With HSE06 hybrid DFT, we obtain for In3GaP3As (space group No. 6) (6 GPa) a volume of 23 Å^3/atom.

Calculations on LaYO4 (space group No. 1) with AM05 yield a volume of 14 Å^3/atom.

With TM, we obtain for Mg2Si (space group Fm-3m) a volume of 21 Å^3/atom. In the lab, it shows a volume of 21.22 Å³/atom (diffraction).

Calculations on Sc2Te (space group No. 139) (biaxially strained by -1.5% in the (001) plane) with r2SCAN meta-GGA yield a volume of 22 Å^3/atom.

Calculations on MgGa2Se4 (space group No. 166) with rVV10 yield a volume of 25 Å^3/atom.

Calculations on ZrTa2TiB4 (space group No. 25) with TPSS yield a volume of 12 Å^3/atom.

With HSE06 hybrid DFT, we obtain for TiCu4Al (space group No. 65) a volume of 13 Å^3/atom.

Calculations on HfTiRu2 (space group Fm-3m) (+2.4% biaxial strain in the (001) plane) with r2SCAN meta-GGA yield a volume of 16 Å^3/atom.